Simulation summary

1. orthorhombic Ba2PbO4 (space group #55): HSE06 computed smallest direct gap 2.928 eV
2. rhombohedral PdMgF6 (space group #148), in the PdZnF6 lattice: mBJ computed smallest direct gap 3.648 eV
3. trigonal CdZn2Se3 (space group #156), pressure: 3 GPa: r2SCAN computed smallest direct gap 1.436 eV
4. GaAl2B2N5 (space group Cm), +3.6% shear strain between [001] and [010]: B3LYP computed smallest direct gap 4.968 eV
5. monoclinic Ag2ZnSnSTe3 (space group #8): HSE06 computed smallest direct gap 0.455 eV
6. rhombohedral ordered Ga0.75In0.25N (space group #160): revPBE0 computed smallest direct gap 2.427 eV [measured: Ga0.75In0.25N (alloy, P63mc): band gap = 2.55 eV (film, 105 nm, 295 K, optical transmission)]
7. rhombohedral La4Ti3O12 (space group #148), +2.25% biaxial (0001) strain at constant perpendicular cell length: HSE06 computed smallest direct gap 4.439 eV [measured: unstrained La4Ti3O12 (R-3): band gap = 3.95 eV (powder, diffuse reflectance onset)]
8. triclinic SeAt (space group #2): BEEF-vdW computed smallest direct gap 1.294 eV
9. orthorhombic GaAl2N3 (space group #44): LDA computed smallest direct gap 3.373 eV [measured: GaAl2N3 (alloy, P63mc): band gap = 4.87 eV (film, optical transmittance and reflectance)]
10. tetragonal BeMg4S5 (space group #119): B1WC computed smallest direct gap 4.460 eV
11. monoclinic CaGeSe2 (space group #6): DD-PBE0 computed smallest direct gap 1.038 eV
12. tetragonal ordered Ge0.75Si0.25 (space group #115), -1.5% [001] uniaxial strain: mBJ computed smallest direct gap 1.073 eV